Calculated properties

At the PET-MAD-S 1.6 (machine-learned potential) level, BaPdTe [P-6m2] shows a formation energy of -1.4 eV/atom. At the GW (G₀W₀@r2SCAN) level, In3GaP3As [Cm] (+2.4% biaxial strain in the (001) plane, other dimensions held) shows a computed smallest direct gap of 0.793 eV. At the PBEsol level, Sc2Se3 [R-3] shows an electron effective mass of 0.95 m_e. According to r²SCAN, CoPt2Si6 [P-3m1] has a formation energy of -0.4 eV/atom. According to HSE06, Nb3IrPd2 [P4/mmm] has a volume of 16 Å³/atom. At the PBEsol level, Mg6Ga3Si2Ge [C2] (-1.6% biaxial strain in the (001) plane) shows a lowest optical phonon at the zone centre (negative if imaginary) of 76.00 cm⁻¹. According to LDA, Li2TiTeO6 [Fm-3m] (remark: doubtful: it includes the strain energy of another functional's geometry) has a formation energy of -2.1 eV/atom. At the r2SCAN+D3(BJ) level, ordered ZrTe0.25Se1.75 [P3m1] shows a highest zone-centre vibration of the computed cell of 255.6 cm⁻¹ and an energy of mixing from ZrTe2 and ZrSe2 in the P-3m1 structure of 5.448 meV/atom. At the HSE06 level, epsilon-FeSi [P213] (remark: without LO-TO splitting) shows a highest zone-center phonon of 493 cm-1. In experiments on FeSi (P213), the highest zone-centre phonon is 436 cm⁻¹ (cubic B20, Raman scattering). At the PBEsol level, Pd2SiGe2 [Cm] (remark: without LO-TO splitting) shows a highest zone-center phonon of 376 cm-1. According to PBEsol, PtTeO4 [I-4] has a bulk modulus of 36 GPa. At the MACE-MPA-0 (machine-learned potential) level, Ca2SnSb2 [Immm] shows a lowest optical phonon at the zone centre (negative if imaginary) of 57.48 cm⁻¹.